With the study of a defect (r2SCAN, along one configuration coordinate), we obtain for a nickel atom occupying a boron lattice site in silver metaborate (#9) a defect emission linewidth (FWHM) at T = 300 K of 0.52 eV and a HR factor of the defect of 10.1.
Calculations on Mg16TiAl12 (#217) with r2SCAN yield a shear modulus μ of 17 GPa and a Young's modulus E of 47 GPa.
Calculations on Hf3B4 (Immm) with r2SCAN+rVV10 yield a density of 11.91 g/cm³, a decomposition energy (negative if stable) of 7 meV per atom, an E_coh per atom of 7.40 eV per atom and a DOS at the Fermi level of 0.24 per eV per atom.
Calculations on mattagamite (cobalt ditelluride) with r2SCAN yield an atomic volume of 22.4 Å³ per atom. Experimentally, CoTe2 (Pnnm) has a volume of 21.60 Å³/atom (diffraction).
Calculations on a (311) slab of Ti6Ga2O (#225) with r2SCAN yield a surface energy of 2.21 J m⁻².
With PBEsol, we obtain for Ta3Nb5 (#123) a B0 of 192 GPa.
Calculations on Cr8O21 (P-1) with r2SCAN yield a B0 of 30 GPa.
Calculations on a (0001) slab of LaNi6Ge4 (#187) (no spin) with r2SCAN yield a surface energy of 1.44 J m⁻².
With r2SCAN, we obtain for MnFe3Co4 (#229) an atomic volume of 11.5 Å³ per atom.
With r2SCAN, we obtain for Ta7B4C4 (Immm) an atomic volume of 10.8 Å³ per atom.
Calculations on HgCd3Se4 (#215) with r2SCAN+rVV10 yield a shear modulus μ of 14 GPa and a Young's modulus E of 38 GPa.
With r2SCAN, we obtain for a (111) slab of Ti2TaSi2 (#127) a surface energy of 2.46 J m⁻².
Calculations on Mn3Co4Al (#139) with r2SCAN yield a ΔEf of -0.23 eV per atom.
Calculations on Zn2SiTe4 (#82) with r2SCAN+rVV10 yield an atomic volume of 29.2 Å³ per atom.
Calculations on EuNiIn5 (P4/mmm) with BEEF-vdW yield a density of 7.59 g/cm³, a decomposition energy (negative if stable) of 0 meV per atom and a DOS at the Fermi level of 0.44 per eV per atom.
Calculations on Hf2In5 (#127) with r2SCAN+rVV10 yield a total magnetic moment per atom of 0.00 μB/atom.
Calculations on Ba3In2O6 (I4/mmm) with r2SCAN with spin-orbit coupling yield a Rashba character of the spin texture around the conduction band minimum in r²SCAN of 0.00 % and a ΔE_valley (VBM, r2SCAN) of 0.000 meV.
With the study of a defect (r2SCAN+rVV10, against HSE06's band edges), we obtain for a sodium atom occupying a germanium lattice site in SnGe7Te8 (#160) a ΔHf of the defect at EF = E_VBM + Eg/2 in its most favorable growth limit of -0.34 eV.
Calculations on YAgTe2 (#113) with DD-r2SCANH with spin-orbit coupling yield a calculated band-gap energy of 1.58 eV.
With r2SCAN+U, we obtain for Pb8Ti8O23 (Pm) a density of 7.68 g/cm³ and a decomposition energy (negative if stable) of 69 meV per atom.
With r2SCAN, we obtain for Sc5Se7 (#12) a B0 of 74 GPa.
With r2SCAN, we obtain for BiCu7O12 (Im-3) a ΔEf of -0.69 eV per atom.
With HSE06, we obtain for GaAl2Sb3 (#9) a p-type Fermi surface complexity factor calculated with the HSE06 hybrid functional of 1.7, a minimum effective mass of holes over all directions at the HSE06 level of 0.33 m₀, a HSE06 hole effective mass along the heaviest direction of 0.37 m₀, a smallest HSE06 direct gap between the top two valence bands near the band edge of 0.01 eV, an assured Nv*K* for holes (HSE06) of 1.7 and an assured hole density-of-states effective mass (HSE06) of 0.49 m₀.
Calculations on the (102) surface of Fe3AlSi2 (P4/mmm) (no spin) with r2SCAN yield a surface energy of 2.76 J m⁻².